Benchmark for CsPr(CO3)2 (P-1)

Volume
- calculated, r2SCAN+rVV10: 14.71 Å³/atom
- calculated, r2SCAN: 15.09 Å³/atom
- lab: 14.95 Å³/atom (diffraction)